Simulation summary

Crystal & Symmetry & System & Method & Remark & Result & experiment \\
\hline
InGa2AlO6 & R3, No. 146 & -0.5% [1-100] uniaxial strain & DFT (LDA) & - & theoretical electronic band gap 2.7 eV & - \\
PdAg5Sn2 & Pmm2, No. 25 & biaxial ε_∥ = +1%, (100) plane & DFT-PBE & - & half-trace of the in-plane stress tensor (compression negative) 1.218 GPa & - \\
Pb2CGe & R3m & - & PET-MAD-S 1.6 (machine-learned potential) & - & E_f 1.0 eV per atom & - \\
Sb & Cmmm, No. 65 & - & DFT (LDA) & - & theoretical electronic band gap 0.0 eV & Sb (amorphous): band gap 0.1 eV \\
Ba3HfTi2O9 & Amm2, No. 38 & - & MACE-MPA-0 (machine-learned potential) & - & V/N 14 Å^3/atom & - \\
In6Se7 & P21/m, No. 11 & - & DFT-r2SCAN & - & a-axis lattice constant 9.526 angstrom; cell length b 4.094 angstrom; cell parameter along the c axis 17.91 angstrom; crystal density 6.011 g cm⁻³; average nearest-neighbour interatomic distance 2.726 angstrom; angle β between the conventional lattice vectors a and c 100.9 degrees & a = 9.433 Å (on the paper's own axes) \\
Nb4TiN5 & I4/mmm, No. 139 & - & DFT-PBEsol & - & density of states within about 0.2 eV of the Fermi energy 0.455 states/eV per atom & - \\
CrN & I4/mmm, No. 139 & - & rVV10 & - & compression modulus 240 GPa & CrN (Pnma): bulk modulus 243 GPa (zero-pressure modulus from compression) \\
TaReSn2S8 & Pmm2, No. 25 & - & PBE+D3(BJ) & - & density of states within about 0.4 eV of the Fermi energy 0.325 states/eV per atom & - \\
CsRb & P4/mmm & - & SCAN & doubtful: it relaxed to a cell whose proportions differ from the given one's by over 8% & V/N 107 Å^3/atom & - \\
GeSiAs2O & Cc, No. 9 & - & DFT-PBEsol & - & conduction-band effective mass 0.35 m_0 & - \\
Au2O3I & R-3m, No. 166 & under 12 GPa & DFT-PBEsol & - & V/N 15 Å^3/atom & - \\